First-principles data

| formula | space group | measured | theory | remark | result |
|---|---|---|---|---|---|
| As4 Cu3 F6 O6 | Cm | - | HSE06 hybrid DFT | - | theoretical smallest direct band-gap energy Eg,dir 3.46 eV |
| K3Ho3ZrSe8 | R-3m | - | HSE06 hybrid DFT | 4f levels left out | theoretical smallest direct band-gap energy Eg,dir 2.16 eV |
| Br5 Mn1 Sn1 Tl1 | C2/c | - | HSE06 hybrid DFT | - | theoretical smallest direct band-gap energy Eg,dir 3.44 eV; theoretical electronic band gap Eg with SOC included 3.14 eV |
| Mn1 Rb2 S6 U2 | C2/m | - | HSE06 hybrid DFT | - | theoretical smallest direct band-gap energy Eg,dir 2.11 eV |
| Cr2 O6 Pt1 | Pnnm | - | HSE06 hybrid DFT | - | theoretical smallest direct band-gap energy Eg,dir 1.05 eV |
| BaGaB4O8(OH)·H2O | P-1 | - | HSE06 hybrid DFT | - | theoretical smallest direct band-gap energy Eg,dir 6.84 eV; theoretical electronic band gap Eg with SOC included 6.84 eV |
| C16H28N6O16U2 | P-1 | - | HSE06 hybrid DFT | - | theoretical smallest direct band-gap energy Eg,dir 3.53 eV; theoretical electronic band gap Eg with SOC included 3.32 eV; theoretical SOC-corrected minimum direct gap 3.32 eV |
| Rb2NaAlCl6 | Fm-3m | - | r2SCAN+rVV10 | - | theoretical smallest direct band-gap energy Eg,dir 5.02 eV |
| Ga2 O4 Pb1 | Ama2 | - | HSE06 hybrid DFT | - | theoretical smallest direct band-gap energy Eg,dir 4.80 eV; theoretical electronic band gap Eg with SOC included 4.54 eV; theoretical SOC-corrected minimum direct gap 4.62 eV |
| As1 S3 Tl3 | R3m | - | HSE06 hybrid DFT | - | theoretical smallest direct band-gap energy Eg,dir 1.50 eV; theoretical electronic band gap Eg with SOC included 1.44 eV; theoretical SOC-corrected minimum direct gap 1.44 eV |
| Mg2 N2 Zn1 | C2/m | - | HSE06 hybrid DFT | - | theoretical smallest direct band-gap energy Eg,dir 1.71 eV; theoretical electronic band gap Eg with SOC included 1.71 eV |
| RbLiPaS3 | P21/m | - | HSE06 hybrid DFT | - | theoretical smallest direct band-gap energy Eg,dir 2.14 eV |
| LiIn2NpCl6 | C2/m | - | HSE06 hybrid DFT | - | theoretical smallest direct band-gap energy Eg,dir 2.97 eV |
| As2 K1 Mn1 O7 | P-1 | - | HSE06 hybrid DFT | - | theoretical smallest direct band-gap energy Eg,dir 3.33 eV |
| Cs1 H1 O4 Ra1 Si1 | P21 | - | r2SCAN meta-GGA | - | theoretical smallest direct band-gap energy Eg,dir 4.30 eV; theoretical electronic band gap Eg with SOC included 4.30 eV |
| NpAsSe | P21/m | - | HSE06 hybrid DFT | - | theoretical smallest direct band-gap energy Eg,dir 0.62 eV |
| In1 O6 Ru1 Sr2 | P21/c | - | HSE06 hybrid DFT | - | theoretical smallest direct band-gap energy Eg,dir 2.66 eV |
| K2Na2Eu4Ta2O13 | C2/c | - | HSE06 hybrid DFT | - | theoretical smallest direct band-gap energy Eg,dir 3.24 eV |
| La3 O24 Y13 | C2 | - | HSE06 hybrid DFT | - | theoretical smallest direct band-gap energy Eg,dir 5.38 eV; theoretical electronic band gap Eg with SOC included 5.20 eV |
| Br5 Ga1 H2 | P1 | - | HSE06 hybrid DFT | - | theoretical smallest direct band-gap energy Eg,dir 4.65 eV; theoretical electronic band gap Eg with SOC included 4.56 eV |
| Dy3 Hf1 Na3 S8 | R-3m | - | HSE06 hybrid DFT | 4f levels left out | theoretical smallest direct band-gap energy Eg,dir 2.85 eV; theoretical electronic band gap Eg with SOC included 2.78 eV; theoretical SOC-corrected minimum direct gap 2.78 eV |
| Ba1 F6 Sc1 Tl1 | P312 | - | HSE06 hybrid DFT | - | theoretical smallest direct band-gap energy Eg,dir 5.74 eV; theoretical electronic band gap Eg with SOC included 5.42 eV; theoretical SOC-corrected minimum direct gap 5.57 eV |
| Mn1 O3 Y1 | P21/c | Mn1 O3 Y1 (P63cm): optical gap = 1.35 eV (powder, absorption edge) | r2SCAN+U | - | theoretical smallest direct band-gap energy Eg,dir 1.84 eV |
| Cu4 P3 Se4 | P-1 | - | HSE06 hybrid DFT | - | theoretical smallest direct band-gap energy Eg,dir 1.91 eV; theoretical electronic band gap Eg with SOC included 1.69 eV |